We ran r2SCAN+U on NiTcF₆ [R-3] and found that its ferromagnetic stabilization energy relative to the lowest competing magnetic order is -25 meV per magnetic atom.
When ScZrTi₂N₅ [Cm] is calculated with GGA-PBEsol, the V/N is 11 A^3/atom.
When K₃LiCu₂As₂ [C2/m] is calculated with HSE, the theoretical E_gap is 1.8 eV.
When technetium tetrachloride [P2/c] (kelvin: 600) is calculated with PBEsol+DMFT on the frontier bands at 600 K, paramagnetic, the paramagnetic gap from DMFT on the frontier bands is 3.5 eV, the single-axis long-lived local moment of the paramagnetic phase with the frontier bands treated in DMFT is 3 Bohr magnetons and the single-axis instantaneous local moment (frontier-band DMFT) is 2.99 Bohr magnetons.
We ran r²SCAN on Zr₃Nb₂Bi₃ [P6₃/mcm] and found that its formation enthalpy is -0.2 eV atom⁻¹.
We ran r²SCAN on Mn₅GeO₈ [Imm2] and found that its crystal density is 5.10 g/cm³, its energy relative to the most stable decomposition products is 80 meV per atom, its E_coh per atom is 4.97 eV atom⁻¹ and its total DOS at the Fermi energy is 0.28 per eV per atom.
We ran r2SCAN+U on Sr₂CrTcO₆ [I4/m] and found that its V/N is 12 A^3/atom.
When NbReSi [P-62m] is calculated with GGA-PBE, the V/N is 15 A^3/atom.
When AmCrB₄ [Cmmm] is calculated with r²SCAN, the net spin moment is 0.0 μ_B/atom.
When LiSiB [F-43m] is calculated with r²SCAN, the bulk modulus is 121 GPa.
When PbLuAgS₃ [Cmcm] is calculated with rev-vdW-DF2, the V/N is 22 A^3/atom.
When Y2Cu2SeS3 [P-1] is calculated with r2SCAN+D4, the theoretical E_gap is 1.3 eV.
We ran HSE on LiBaBi [P6₃/mmc] and found that its theoretical Eg^dir is 1.14 eV.
We ran r²SCAN on Li₄Cu₃PS₃ [P3m1] (ISPIN = 1) and found that its V/N is 16 A^3/atom.
When Mg2ThTe4 [I422] is calculated with r2SCAN+rVV10, the net spin moment is 0.0 μ_B/atom.
We ran r²SCAN on Y2Au2Sn [P4/mbm] and found that its V/N is 23 A^3/atom.
We ran HSE on Li2PtH6 [Fm-3m] and found that its theoretical E_gap is 3.9 eV.
When Cs₂ZnFeO₄ [I-4] is calculated with r2SCAN+U, the net spin moment is 0.5 μ_B/atom.
We ran GGA-PBE on HoAuSi [P63mc] (remark: 4f moments left out) and found that its net spin moment is 0.0 μ_B/atom.
When WO(PO₄) [Pnma] is calculated with r2SCAN+rVV10, the crystal density is 4.98 g/cm³, the energy relative to the most stable decomposition products is 10 meV per atom, the E_coh per atom is 6.05 eV atom⁻¹ and the total DOS at the Fermi energy is 0.27 per eV per atom.
When Hg5Te2Br12 [P1] is calculated with HSE, the theoretical E_gap is 2.3 eV.
When RbLiHfO₃ [C2/m] is calculated with r2SCANh, the V/N is 16 A^3/atom.
When vanadium monoxide [P6₃/mmc] is calculated with r²SCAN, the formation enthalpy is -1.9 eV atom⁻¹. In experiments on VO (Fm-3m), the formation enthalpy is -418 kJ/mol (298 K).
We ran GGA-PBE on BaAgBi [P63/mmc] and found that its V/N is 34 A^3/atom. As measured, it has a volume of 32.39 Å³/atom (diffraction).